We ran DFT-HSE06 on substitutional Te on the Al site in chalcopyrite silver aluminum sulfide (site fraction 1/10) (remark: doubtful) and found that its calculated width of the largest electronic gap close to EF is 1.141 eV. As measured, undoped AgAlS2 (I-42d) has a band gap of 3.13 eV (single crystal, room-temperature gap). We ran DFT-HSE06 on substitutional Li on the Pb site in Ti3PbO7 [P2_1/m, No. 11] (site fraction 1/4) (remark: doubtful: a hybrid seldom loses a moment, so this one has probably kept a false state from its start) and found that its calculated width of the largest electronic gap close to EF is 2.591 eV, its calculated gap between the highest occupied and lowest unoccupied levels is 0.000 eV, its net spin magnetisation per cell is 0.000 Bohr magnetons and its highest spin magnetic moment among all atomic sites is 0.000 Bohr magnetons. When substitutional Se on the C site in rhombohedral β-CuCNS (Se doping level: 12.5%) is calculated with DFT-HSE06, the calculated width of the largest electronic gap close to EF is 1.704 eV and the calculated gap between the highest occupied and lowest unoccupied levels is 1.441 eV. In experiments on undoped CuCNS (beta, hexagonal (rhombohedral), R3m), the band gap is 3.6 eV (powder, UV-visible absorption). When Sb substituting for In in delafossite AgInO2 [R-3m] (14.3% Sb) is calculated with DFT-r2SCAN, the calculated width of the largest electronic gap close to EF is 0.476 eV and the calculated gap between the highest occupied and lowest unoccupied levels is 0.476 eV. As measured, undoped AgInO2 (R-3m) has a band gap of 2.0 eV. We ran DFT-PBEsol on a neutral B vacancy in Al3BP2As2 [Pmm2, No. 25] (72 atoms per supercell) and found that its calculated width of the largest electronic gap close to EF is 0.478 eV and its calculated gap between the highest occupied and lowest unoccupied levels is 0.000 eV. When ordered W0.25Mo0.75S1.5Se0.5 [Imm2, No. 44] is calculated with GFN1-xTB (tight binding) (remark: doubtful: it relaxed to a cell whose proportions differ from the given one's by over 8%), the calculated width of the largest electronic gap close to EF is 0.725 eV and the calculated gap between the highest occupied and lowest unoccupied levels is 0.725 eV. When Al6P5As [C222, No. 21] is calculated with DFT (LDA), the calculated width of the largest electronic gap close to EF is 1.422 eV and the calculated gap between the highest occupied and lowest unoccupied levels is 1.422 eV. When a neutral Cd vacancy (site 1 of 3) in Cd3InAlO6 [R3m] (33-atom cell) is calculated with DFT-r2SCAN, the calculated width of the largest electronic gap close to EF is 0.828 eV and the calculated gap between the highest occupied and lowest unoccupied levels is 0.000 eV. When Co substituting for Cu in AgCu2PSe4 [I-42m] (1 in 8) is calculated with DFT-HSE06 (remark: doubtful: the moment doesn't fit the electron count, so bands are partly filled on this k-mesh), the calculated width of the largest electronic gap close to EF is 1.113 eV, the calculated gap between the highest occupied and lowest unoccupied levels is 0.000 eV, the net spin magnetisation per cell is 2.25 Bohr magnetons and the highest spin magnetic moment among all atomic sites is 2.343 Bohr magnetons. When substitutional Ge on the vanadium site in cubic hafnium pyrovanadate [Pa-3, No. 205] (site fraction 1/8) is calculated with HSEsol, the calculated width of the largest electronic gap close to EF is 3.172 eV, the calculated gap between the highest occupied and lowest unoccupied levels is 0.989 eV, the net spin magnetisation per cell is 1 Bohr magnetons and the highest spin magnetic moment among all atomic sites is 0.335 Bohr magnetons. When GaCsSe2 [C2/c, No. 15] is calculated with DFT-HSE06, the calculated width of the largest electronic gap close to EF is 3.469 eV and the calculated gap between the highest occupied and lowest unoccupied levels is 3.469 eV. We ran DFT-HSE06 on substitutional Zn on the In site (site 3 of 4) in AlIn4ScN6 [P3m1, No. 156] (site fraction 1/16) and found that its calculated width of the largest electronic gap close to EF is 1.447 eV and its calculated gap between the highest occupied and lowest unoccupied levels is 0.000 eV. When substitutional Te on the I site (site 2 of 5) in NiY6I10 [P-1, No. 2] (Te doping level: 10%) is calculated with DFT-HSE06, the calculated width of the largest electronic gap close to EF is 1.220 eV, the calculated gap between the highest occupied and lowest unoccupied levels is 0.730 eV, the net spin magnetisation per cell is 1 Bohr magnetons and the highest spin magnetic moment among all atomic sites is 0.182 Bohr magnetons. We ran DFT-HSE06 on substitutional Ca on the Y site (site 1 of 4) in Al4Y4O11 [Pm, No. 6] (site fraction 1/8) (remark: doubtful) and found that its calculated width of the largest electronic gap close to EF is 2.726 eV and its net spin magnetisation per cell is 0.999 Bohr magnetons. When Tl substituting for Zn (site 4 of 6) in AgZn3GaS5 [P1] (1 in 12) is calculated with DFT-HSE06, the calculated width of the largest electronic gap close to EF is 1.031 eV, the calculated gap between the highest occupied and lowest unoccupied levels is 0.660 eV, the net spin magnetisation per cell is 1 Bohr magnetons and the highest spin magnetic moment among all atomic sites is 0.218 Bohr magnetons. We ran optB88-vdW on a neutral S vacancy (site 2 of 2) in Cu2BaS2 [Pnma, No. 62] (40 atoms per supercell) and found that its calculated width of the largest electronic gap close to EF is 0.625 eV and its calculated gap between the highest occupied and lowest unoccupied levels is 0.625 eV. In experiments on undoped Cu2BaS2 (α, Pnma), the band gap is 2.3 eV.